DFT results

* tetragonal GaAl4N5(100) surface (I-4, No. 82), 13.9 Å thick: DFT (r2SCAN) specific surface energy 4.4 J m⁻²
* HfZrBi (I4mm), neutral Bi vacancy, 27-atom cell: DFT (r2SCAN) DOS within ~0.4 eV of E_F 0.803 states/eV per atom
* In2Ga4As5Sb (C2), P substituting for As (site 1 of 3), 1 in 10: hybrid DFT (HSE06) theoretical maximum bandgap in the neighbourhood of the Fermi energy 0.820 eV, theoretical occupied-unoccupied gap 0.820 eV
* orthorhombic Nb3As2P (Imm2, No. 44), neutral arsenic antisite on the phosphorus site, 36 atoms per supercell, pure elements as reference: hybrid DFT (HSE06) (remark: doubtful: it includes the strain energy of another functional's geometry) formation enthalpy 0.6 eV
* tetragonal YHfGe (P4/nmm, No. 129), neutral yttrium-site vacancy, supercell of 24 atoms: HSE12s DOS within ~0.4 eV of E_F 0.635 states/eV per atom
* orthorhombic Ge2N2O (Cmc21, No. 36), selenium incorporated on the nitrogen sublattice, 1 in every 16 substituted: DFT (LDA) (remark: doubtful: it includes the strain energy of another functional's geometry) substitution energy 3.2 eV
* Ag2CuSbS4 (I-42m), I substituting for S, 1 in 16: DFT-PBEsol substitution energy 0.0 eV
* Ta5W4Al (P4/mmm), (110) surface, 9.2 Å film: PET-OMat-S (machine-learned potential) specific surface energy 2.6 J m⁻²
* orthorhombic SrGa2Te4 (Cccm, No. 66), neutral tellurium-site vacancy (site 1 of 2), supercell of 28 atoms: rev-vdW-DF2 theoretical maximum bandgap in the neighbourhood of the Fermi energy 0.519 eV, theoretical occupied-unoccupied gap 0.519 eV [measured: undoped SrGa2Te4 (I4/mcm): band gap = 0.93 eV (powder, 295 K, diffuse reflectance)]
* monoclinic Cd3O2S(010) surface (Cc, No. 9), 11.3 Å thick: HSEsol ionization energy 6.6 eV
* rhombohedral Ru2Co5(0001) surface (R-3m, No. 166), 14.2 Å thick: DFT-PBEsol DOS within ~0.2 eV of E_F 1.447 states/eV per atom, spin polarization near the Fermi level -35.34 %, maximum atom-resolved spin moment 1.726 μB
* orthorhombic Nb12InSb3 (Pmmm, No. 47), neutral niobium-site vacancy (site 3 of 5), 32 atoms per supercell, pure elements as reference: DFT-PBEsol formation enthalpy 2.3 eV
* orthorhombic CaYZn4(100) surface (Immm, No. 71), 4.4 Å thick: PET-OMat-S (machine-learned potential) specific surface energy 0.8 J m⁻²
* trigonal Hf3Ti2W3C4 (P3m1, No. 156), neutral tungsten-site vacancy (site 3 of 3), supercell of 48 atoms: hybrid DFT (HSE06) DOS within ~0.4 eV of E_F 0.504 states/eV per atom
* monoclinic Sc2Ta3C4(001) surface (C2/m, No. 12), 13.7 Å thick: optB88-vdW electron work function 2.8 eV
* Sr2Ag3In6 (P-62m), (10-10) surface, 7.3 Å film: DFT (r2SCAN) (remark: doubtful) DOS within ~0.2 eV of E_F 0.363 states/eV per atom